Calculated properties

Compound; Space group; lab value; Theory; Remark; Theoretical band gap [eV]
CuGeO3; C2/m; CuGeO3 (orthorhombic chain germanate, Pmma): band gap 3.5 eV (optical absorption); r2SCAN+U+rVV10; -; 2.33
BaGeN; C2/m; -; hybrid DFT (HSE06); -; 0.00
Cs₃PmNb₂O₈; P-3m1; -; hybrid DFT (HSE06); 4f levels left out; 5.86
Ca₂ZnAs₂; Cmc2₁; -; GW (G0W0 from r2SCAN); -; 1.87
KNa3Al4Si4O16; P63; -; hybrid DFT (HSE06); -; 6.46
layered perovskite Na₂Eu₂Ti₃O₁₀; -; -; hybrid DFT (HSE06); -; 1.60
CuPSe₂; Pnma; -; hybrid DFT (HSE06); -; 0.00
Ni2FeO2(BO3); Pbam; -; hybrid DFT (HSE06); -; 2.77
CaRhSi; P2₁/c; -; DFT (r2SCAN); -; 0.00
Na₂FeAtO₆; P2₁/c; -; hybrid DFT (HSE06); -; 1.34
Cs4La3ErS8; R-3m; -; hybrid DFT (HSE06); 4f levels left out; 3.19
ScTi₃C₂S₂; P3m1; -; DFT (r2SCAN); -; 0.00
LaPd2SnAs; P4/nmm; -; DFT (r2SCAN); -; 0.00
C₆H₁₀CuN₂O₆S; P-1; -; r2SCAN+rVV10; -; 1.49
SrBePF; P4/nmm; -; hybrid DFT (HSE06); -; 2.02
K₂TiOSe₂; C2/m; -; r2SCAN+rVV10; -; 2.21
K₂YPaS₄; P2/m; -; hybrid DFT (HSE06); -; 0.00
Cs2CuNi3F12; R-3m; -; hybrid DFT (HSE06); -; 0.00
C₆H₈N₄O₂; P2₁/c; -; r2SCAN+rVV10; -; 0.61
Li₆MgSn₂; Pnnm; -; DFT (r2SCAN); -; 0.00
Na₃ErBi₂Se₆; C2/m; -; hybrid DFT (HSE06); 4f levels left out; 2.36
aeschynite-type YCrWO₆; -; -; hybrid DFT (HSE06); -; 3.56
Ac6BiO12; R-3; -; DFT (r2SCAN); -; 0.00
SnCl₄·3H₂O; P2₁/c; -; hybrid DFT (HSE06); -; 4.87